Simulation summary

r2SCAN gives Ba3HfO5 [Immm] a net magnetic moment of 0.00 μB/atom.
r2SCAN gives Sr3NiPd8 [R3m] (remark: the magnetic order is undecided) a net magnetic moment of 0.13 μB/atom.
r2SCAN gives Pt2WO5 [P1] (remark: the magnetic order is undecided) a net magnetic moment of 0.03 μB/atom.
HSE06 predicts that HgAs2 [P4_12_12] has a net magnetic moment of 0.00 μB/atom.
In experiments on CuFe2O4 (spinel), the saturation moment per atom is 0.186 μB. r²SCAN+U gives CuFe2O4 (copper(II) ferrite) [P-1] a net magnetic moment of 0.00 μB/atom.
HSEsol predicts that Cs4Sb2IBrCl10 [P4mm] has a net magnetic moment of 0.00 μB/atom.
r²SCAN+rVV10 gives V2Au3P3 [C2/m] (remark: the magnetic order is undecided) a net magnetic moment of 0.03 μB/atom.
Measurements on NaFeO2 (R-3m) find a saturation moment per atom of 1.25 μB (in a saturating field, pulsed-field magnetization to 25 T). HSE06 gives NaFeO2 (sodium ferrite) [Fdd2] a net magnetic moment of 0.00 μB/atom.